Simulation summary

According to PBEsol, HfTaSi (P4/mbm) has a heat of formation of -0.70 eV per atom.

At the PBEsol level, the point defect Sn_In in AuAg₂In (I4̄m2, no. 119) (1/8 substitution) shows an energy of substitution of 0.17 eV.

At the r²SCAN+D3(BJ) level, Hf₆GeAs₂ (P31m, no. 157) shows a density of states N(E) averaged over approximately EF ± 0.4 eV of 0.387 states/eV per atom.

At the PBEsol level, the point defect V_Cs× in Cs₂SnHg₂Te₄ (P1̄, no. 2) (supercell size: 36 atoms) shows a theoretical electronic gap between occupied and empty levels of 0.000 eV and a theoretical maximum gap around the Fermi energy of 0.201 eV.

According to r2SCAN, I substituting for Se (site 1 of 2) in Pb4SSe3 (Cmmm) (1 in 12) (remark: doubtful: the k-mesh, or the interpolation on it, may be too coarse) has a lattice constant a of 8.771 Å, a b-axis length of 12.35 Å and a unit-cell edge length c of 4.337 Å.

According to r²SCAN+rVV10, the IrAl₃ (0001) surface (P6₃/mmc, no. 194) (film thickness 7.7 Å) has a work function Φ of 3.59 eV.

At the rev-vdW-DF2 level, Ta₃NbV₂C₃ (Cm, no. 8) shows a density of states N(E) averaged over approximately EF ± 0.4 eV of 0.454 states/eV per atom.

According to rev-vdW-DF2, indium monotelluride (C2/m, no. 12) has a volume of 36.4 Å³/atom. Measurements on InTe (Fm-3m) find a volume of 29.22 Å³/atom (diffraction).

At the r2SCAN level, Mg2Cd3HgTe6 (P3m1) shows a theoretical maximum gap around the Fermi energy of 0.892 eV and a theoretical electronic gap between occupied and empty levels of 0.892 eV.

According to HSE06, the point defect V_Bi× (site 2 of 2) in ordered Sc₂As₀.₅Sb₀.₅Bi (P2/m, no. 10) (supercell size: 32 atoms) has a density of states N(E) averaged over approximately EF ± 0.4 eV of 0.199 states/eV per atom.

According to r²SCAN+rVV10, Pd substituting for Zn in Ti2ZnN (P63/mmc) (1 in 8) has a density of states N(E) averaged over approximately EF ± 0.4 eV of 0.526 states/eV per atom.

According to PBEsol, the point defect As_Nb in body-centered cubic niobium (doped with 12.5% arsenic) has a density of states N(E) averaged over approximately EF ± 0.4 eV of 0.677 states/eV per atom.

According to PET-OMAD-S (machine-learned potential), SnCd₃SSe₃ (Fmm2, no. 42) has a volume of 22.5 Å³/atom.

At the r2SCAN level, the point defect Y_Zr in Zr₂PdNi₃In₂ (P4̄m2, no. 115) (1/8 substitution) shows a lattice constant a of 4.498 Å, a unit-cell edge length c of 6.420 Å, an average distance from the impurity site to the 14 nearest atoms of 3.010 Å and a lattice volume change on a per-atom basis of 1.143 %.

According to N12, the Na₄UO₅ (001) surface (I4/m, no. 87) (film thickness 6.9 Å) has an IP of 3.77 eV.

At the HSE06 level, the MgZn₅O₆ (100) surface (C2/m, no. 12) (film thickness 6.4 Å) shows a mean NN distance of 2.115 Å, an extent of the slab's atomic coordinates along the surface normal of 4.280 Å and a minimum interatomic distance of 2.102 Å.

According to r2SCAN, the Ag₂SiSe₃ (100) surface (Cmc2₁, no. 36) (film thickness 12.0 Å) has an E_surf of 0.12 J/m^2.

At the r²SCAN+rVV10 level, a sheet of HfTiS2Se2 (Pm) (2 layers) shows an electron affinity (EA) of 5.53 eV.

At the LDA level, AgCu₉ (Cmmm, no. 65) shows a density of states N(E) averaged over approximately EF ± 0.4 eV of 0.277 states/eV per atom.

According to r²SCAN+D3(BJ)-ATM+SOC, the point defect Ge_As in Ta₄C₂SbAs (P6̄m2, no. 187) (1/4 substitution) has an energy of substitution of 0.61 eV.

According to HSE06, Ca₂Rh₂Sb (C2/c, no. 15) (remark: doubtful: it includes the strain energy of another functional's geometry) has a heat of formation of -0.83 eV per atom.

At the LDA level, the point defect Cᵢ× in ZrCd₃ (Pm3̄m, no. 221) (supercell size: 32 atoms) shows a density of states N(E) averaged over approximately EF ± 0.4 eV of 0.649 states/eV per atom.

According to r2SCAN, the CaAu₄Ag₂ (101) surface (I4/mmm, no. 139) (film thickness 12.8 Å) has a mean NN distance of 2.811 Å, an extent of the slab's atomic coordinates along the surface normal of 11.00 Å and a minimum interatomic distance of 2.714 Å.

According to PBEsol, Ba₆Zn₆Ge₃SnSi₂ (P6̄2m, no. 189) has a heat of formation of -0.46 eV per atom.

At the PBEsol+D3(BJ) level, the ordered MgSe₀.₂₅Te₀.₇₅ (112̄0) surface (R3m, no. 160) (film thickness 8.9 Å) shows an electron affinity (EA) of 3.24 eV.

At the HSE06 level, the point defect Pt_Pd (6-fold site) in La₆Pd₁₃Zn₄ (Im3̄m, no. 229) (1/26 substitution) (remark: doubtful: it includes the strain energy of another functional's geometry) shows an energy of substitution of -0.84 eV.

At the HSE06 level, the point defect Cd_Be in bromellite (beryllium oxide) (1/18 substitution) shows a theoretical maximum gap around the Fermi energy of 7.214 eV and a theoretical electronic gap between occupied and empty levels of 7.214 eV. As measured, undoped BeO (P63mc) has a band gap of 10.6 eV.

According to r2SCAN, Sr₂GaSbP (P2₁/m, no. 11) has a minimum interatomic distance of 2.278 Å.

According to LDA, the WRh₈ (110) surface (I4/mmm, no. 139) (film thickness 11.4 Å) (remark: doubtful: it includes the strain energy of another functional's geometry) has an E_surf of 2.84 J/m^2.

According to PBEsol, the (110) surface of LaSc5Al4 (P4/mmm) (9.5 Å film) has a work function Φ of 3.49 eV.

According to PBEsol, Pt₇Cu₄ (P1̄, no. 2) has a heat of formation of -0.10 eV per atom.

According to r2SCAN, an isolated sheet of mercuric iodide has an electron affinity (EA) of 4.39 eV.